1. LiV7O12 in C2/m, No. 12: PBE+U volume 10.6 A^3/atom
2. ferroelectric orthorhombic zirconia, under uniaxial strain of -0.8% in the [001] direction: r2SCAN+rVV10 volume 11.3 A^3/atom; vs lab value: unstrained ZrO2 (Pca21): volume = 11.28 Å³/atom (diffraction)
3. GaVCGe in P3m1: PET-OMat-S (machine-learned potential) volume 15.5 A^3/atom
4. In2GaAl2As5 in R3m, No. 160, (11-20) biaxial strain, ε = -1%: PBE+D3(BJ) volume 24.8 A^3/atom
5. wurtzite gallium arsenide: GFN1-xTB (tight binding) volume 24.1 A^3/atom; vs lab value: GaAs (F-43m): volume = 22.59 Å³/atom (diffraction)
6. CaCo2SnO6 in R32, No. 155, pressurized to 6 GPa: DFT-LDA volume 9.3 A^3/atom
7. nonacobalt octasulfide in Fm-3m, No. 225: GGA-PBE volume 13.8 A^3/atom; vs lab value: volume = 14.39 Å³/atom (diffraction)
8. Zr3Ag3Hg2 in Pmm2, No. 25: r2SCAN meta-GGA volume 20.2 A^3/atom
9. Cd4Mg3ZnTe8 in I-4m2, No. 119, pressurized to 0.5 GPa: MACE-MPA-0+D3(BJ) (machine-learned potential) volume 33.2 A^3/atom
10. NaLi3Ta2Nb2O12 in Cm, No. 8: CHGNet 0.3.0+D3(BJ) (machine-learned potential) volume 14.8 A^3/atom
11. W6PtAl in Pm-3, No. 200, (001) biaxial strain, ε = +0.5%: PET-OMAD-S (machine-learned potential) volume 15.5 A^3/atom
12. copper germanide in P-6m2, No. 187: PET-OMat-S (machine-learned potential) volume 13.4 A^3/atom
13. β-tridymite SiO2 in P63/mmc: GGA-PBEsol volume 17.1 A^3/atom; vs lab value: volume = 15.23 Å³/atom (diffraction)
14. Ba2BiNbO6 in P4/mmm, at 1.5 GPa: WC volume 15.6 A^3/atom
15. Zr3Mo3Bi2 in R32, No. 155, (0001) biaxial strain, ε = -1%: GGA-PBE volume 19.8 A^3/atom
16. SiSn in Fm-3m, No. 225: DFT-LDA volume 21.7 A^3/atom